Calculated properties

Formula, Space group, System, Theory, Result, lab value
GaY5N6, "Cm, no. 8", -, PET-MAD-S 1.6 (machine-learned potential), cell volume per atom 16.3 A^3/atom, -
MgLaTl, "P-62m, no. 189", uniaxial strain ∥ [11-20]: -0.8%, DFT-PBEsol, strain energy E_s 0.366 meV/atom; longitudinal stress in uniaxial tension (+) or compression (−) -0.545 GPa, -
alpha-AgF2, Pbca, +1% biaxial strain in the (001) plane, r2SCAN+D3(BJ), a 5.257 Å; unit-cell parameter b 5.702 Å; lattice constant c 5.489 Å; mass density 5.889 g cm⁻³; avg. NN distance r_NN 2.087 Å; minimum first-shell coordination distance d_min of Ag 2.087 Å, "AgF2 (Pbca): a = 5.073, b = 5.529, c = 5.813 Å (diffraction, on the paper's own axes); unstrained AgF2 (Pbca): density = 5.942 g/cm³ (293 K)"
SiGe, "Pmm2, no. 25", ε_biax = +3% in the (001) plane, rev-vdW-DF2, mean in-plane stress σ_∥ (positive = tensile) 3.735 GPa, -
HgZn2Sn3P6, P-4m2, "+3% biaxial strain in the (001) plane, other dimensions held", DFT-PBE, avg. NN distance r_NN 2.532 Å; minimum first-shell coordination distance d_min of Sn 2.604 Å; d_max from Sn to its first coordination shell 2.609 Å, -
CoPdGeSi, "Pmm2, no. 25", -, DFT-PBE, ⟨v_F⟩ 3.496 10⁵ m/s, -
CuAlTe2, P3m1, at 4 GPa, LDA+U, cell volume per atom 25.3 A^3/atom, -
Mn2AsCl, "P-6m2, no. 187", -, r2SCAN+rVV10, largest local magnetic moment (spin contribution) 4.188 μ_B, -